DFT results

* CaMnC (P4/nmm): r2SCAN meta-GGA volume 16 Å³ per atom
* IrPt₃Al₂ (Pmma): r2SCAN meta-GGA volume 14 Å³ per atom
* BaNiF₄ (Cmc2₁): r²SCAN+U volume 15 Å³ per atom; vs lab value: volume = 14.59 Å³/atom (296 K, diffraction)
* Li2NiSi (F-43m): r2SCAN meta-GGA volume 11 Å³ per atom
* 4H-SiC (P6₃mc): r2SCAN meta-GGA volume 10 Å³ per atom; vs lab value: SiC (24-layer polytype, R3m): volume = 10.37 Å³/atom (diffraction)
* Mg₈Sc₁₅InO₃₂ (R3̄m): PBE0 volume 12 Å³ per atom
* TiReB (Cmcm): r2SCAN meta-GGA volume 12 Å³ per atom
* PbTm₂S₄ (Pnma): r²SCAN+rVV10 volume 24 Å³ per atom
* MgHf₂N₃ (P3̄m1): r2SCAN meta-GGA volume 11 Å³ per atom
* HgSiN₂ (Pna2₁): HSE06 hybrid DFT volume 12 Å³ per atom
* wurtzite-derived Mg₂SbN₃: r²SCAN+rVV10 volume 13 Å³ per atom
* C₆N₄S₂Cl₂ (P2₁/c): r²SCAN+rVV10 volume 15 Å³ per atom; vs lab value: volume = 15.53 Å³/atom (293 K, diffraction)
* Li2MgAg (F-43m): r2SCAN meta-GGA volume 18 Å³ per atom
* GaSiO₃ (P1): r2SCAN meta-GGA volume 15 Å³ per atom
* Ruddlesden-Popper Sr2TiO4 (I4/mmm), no spin: r2SCAN meta-GGA volume 14 Å³ per atom; vs lab value: Sr2TiO4 (I4/mmm): volume = 13.58 Å³/atom (diffraction)
* Ba₂SiTe₂Se₂ (P2₁/m): r²SCAN+rVV10 volume 33 Å³ per atom